Within r²SCAN+U, F7 Mn2 [P2_1] is found to have a formation energy of -2.57 eV/atom.

Within r2SCAN, Cl1 Cs1 O4 [F-43m] is found to have a formation energy of -0.68 eV/atom. Experiment gives Cl1 Cs1 O4 (rhomb, Pnma) a formation enthalpy of -437.2 kJ/mol (298 K).

Within PBE, Be14 Cu3 Y2 [R3m] is found to have a formation energy of -0.15 eV/atom.

As1 Li3 O4 [I-42m] was studied in PBE, where its formation energy equals -1.91 eV/atom. Experimentally, As1 Li3 O4 (Pmn21) has a formation enthalpy of -1702 kJ/mol, or -2.205 eV/atom (298 K, Barin's thermochemical tables).

H2 S1 Si1 [P2_1/c] was studied in r²SCAN+D4, where its formation energy equals -0.28 eV/atom.

Within r²SCAN+U, Li5Ni13O18 [C2/m] is found to have a formation energy of -1.37 eV/atom.

Cr2 H2 Zr1 [I-4] was studied in PBE, where its formation energy equals -0.11 eV/atom.

As2 Bi1 K1 Mn4 [P4mm] was studied in r²SCAN+rVV10, where its formation energy equals -0.41 eV/atom.

Within r2SCAN, Rh1 Si1 [P2_1/c] is found to have a formation energy of -0.82 eV/atom. In experiments on Rh1 Si1 (P213), the formation enthalpy is -122.17 kJ/mol.

Ca1 F3 K1 [R-3c] was studied in r²SCAN0, where its formation energy equals -3.77 eV/atom.

Ca2FeH6 [Fm-3m] was studied in r2SCAN, where its formation energy equals -0.61 eV/atom.

Mn2FeSb2 [P3m1] was studied in r2SCAN, where its formation energy equals -0.04 eV/atom.